Formula	Symmetry	Case	Functional	Remark	Result	expt.
CuNiZr4	I422	(100) surface plane, film thickness 13.1 Å	HSE	doubtful: it includes the strain energy of another functional's geometry	surface energy 1.83 J/m2	-
O6RhSr3Y	R-3c	Mn replacing Rh (Mn_Rh), site fraction 1/4	GGA-PBEsol	-	total magnetization of the cell 4 Bohr magnetons; maximum local spin moment 3.243 Bohr magnetons	-
Ag2BiBr6Na	R3	Pt replacing Na (Pt_Na), site fraction 1/4	LDA	doubtful: it includes the strain energy of another functional's geometry	substitution energy E_sub 4.48 eV	-
Bi2O2Sr5	P4/mmm	Na replacing Sr (Na_Sr) (14-fold site), site fraction 1/20	r²SCAN	-	lattice constant a 5.084 Å; lattice parameter c 9.977 Å; mean distance between the dopant and its 2 nearest neighbours 2.364 Å; volume change per atom -1.083 %	-
IrIn	C2/m	(100) surface, 12.0 Å film	LDA	-	workfunction 4.19 eV	-
SSb4SeTe4	Cm	-	rev-vdW-DF2	-	V/N 30.1 Å^3/atom	-
Cd4MgS3Se2	Cm	-	B3PW91	-	calculated width of the largest electronic gap close to E_F 2.113 eV; calculated highest occupied to lowest unoccupied eigenvalue gap 2.113 eV	-
Mn3CoFe6Ni6	I4mm	-	MEAM (force field)	-	transverse sound velocity v_t of the polycrystalline aggregate 2.714 km s⁻¹; Debye temperature from elastic constants 401.3 K	-
Mo2Se6Ta	Cm	-	OFR2	-	average DOS within approximately ±0.4 eV of the Fermi level 0.365 states/eV per atom	-
Cs3NaTe4	Immm	(010) surface plane, film thickness 12.9 Å	HSE	-	calculated band gap E_g 0.77 eV	-
Al4IrRh2	Cmmm	-	r²SCAN	-	lattice constant a 5.774 Å; lattice parameter b 8.468 Å; lattice parameter c 4.214 Å; theoretical density 8.155 g/cc; mean NN distance 2.558 Å; average nearest-neighbor distance around Rh (CN = 12) 2.679 Å	-
monoclinic AlNbO4	C2/m	-	r²SCAN	doubtful	m_e* 1.35 m_0	-
Cu2ZnSnSe4	C2	-	GGA-PBEsol	-	V/N 22.7 Å^3/atom	Cu2ZnSnSe4 (I-42m): volume 22.93 Å³/atom (diffraction)
CoTaV	Ima2	-	HSEsol	-	V/N 13.5 Å^3/atom	-
Co3Ta	P6_3/mmc	(0001) surface plane, film thickness 6.2 Å	GGA-PBEsol	-	surface energy 2.92 J/m2	-
W2ReMoSn2	Cmcm	-	GGA-PBEsol	-	average DOS within approximately ±0.4 eV of the Fermi level 0.435 states/eV per atom; Hill-averaged shear modulus G_H 88.23 GPa; VRH Young's modulus 225.4 GPa; highest Γ-point phonon frequency of the simulation cell 236.1 cm⁻¹; ΔE_mix vs. I4/mmm WMoSn and I4/mmm WReSn -12.71 meV/atom; VRH Poisson's ratio 0.278	-
Ti8Al7Ge	Fmmm	middle pair	r2SCAN+SOC	-	average DOS within approximately ±0.4 eV of the Fermi level 0.743 states/eV per atom	-
Ca5Bi3O12	P-62m	-	HSE	-	average DOS within approximately ±0.4 eV of the Fermi level 0.113 states/eV per atom	-
Ga3Al3P5Sb	Cm	-	r²SCAN	-	lattice constant a 17.19 Å; lattice parameter b 3.943 Å; lattice parameter c 7.891 Å	-
O7P2V	P1	-	v2-sregTM	-	maximum local spin moment 0.980 Bohr magnetons	-
chalcopyrite CuGaTe2	I-42d	Ge substituting for Ga, 12.5% Ge	r²SCAN	-	lattice constant a 6.051 Å; lattice parameter c 12.05 Å; mean distance between the dopant and its 4 nearest neighbours 2.756 Å; volume change per atom 0.889 %	-
B2GaTa5	Fmmm	C replacing B (C_B), site fraction 1/8	r²SCAN	-	lattice constant a 8.861 Å; lattice parameter b 8.831 Å; lattice parameter c 11.61 Å; mean nearest-neighbor distance d_NN of the dopant site 2.330 Å; volume change per atom -0.500 %	-
Cd4Zn4S5Te3	P3m1	neutral Te vacancy (next to 1 Cd and 3 Zn), 48-atom cell	LDA	-	calculated highest occupied to lowest unoccupied eigenvalue gap 0.029 eV	-
Ga2PdY2	C2/m	Zn replacing Ga (Zn_Ga) (4-fold site), 25% Zn substitution	vdW-DF-cx	-	average DOS within approximately ±0.4 eV of the Fermi level 0.767 states/eV per atom	-
alpha-Bi2SeO5	Aem2	neutral Xe interstitial, 32-atom cell, from the pure elements	PET-OMat-S+D3(BJ) (machine-learned potential)	-	formation enthalpy 3.43 eV	-
Br2Cl4Rb2Ti	I4/mmm	(101) surface plane, film thickness 11.7 Å	r²SCAN	-	electron affinity χ 4.54 eV	-
Cs6KNaS4	I-42m	-	HSE	-	heat of formation -1.03 eV atom⁻¹	-
Cd2SeTe2Zn	Cm	(010) surface plane, film thickness 8.8 Å	r2SCAN-L	-	calculated band gap E_g 1.79 eV	-
AgCl6Na2Sc	R3	neutral missing Cl atom (v_Cl) (site 1 of 2), supercell of 30 atoms	DD-RSH-CAM	doubtful: the run may have ended in a false, metastable or unconverged electronic or spin state	calculated width of the largest electronic gap close to E_F 4.733 eV; calculated highest occupied to lowest unoccupied eigenvalue gap 0.000 eV; maximum local spin moment 0.382 Bohr magnetons	-
Ag2In	Pnma	(010) surface plane, film thickness 8.4 Å	HSE	-	calculated band gap E_g 0.00 eV	-
AgAl2LiSe4	I-4	-	vdW-DF-cx	-	V/N 24.2 Å^3/atom	-
PtNiC6N6	Fm-3m	neutral N vacancy, 28-atom cell	HSE	-	calculated width of the largest electronic gap close to E_F 2.528 eV; calculated highest occupied to lowest unoccupied eigenvalue gap 2.528 eV; total magnetization of the cell 5 Bohr magnetons; maximum local spin moment 1.713 Bohr magnetons	-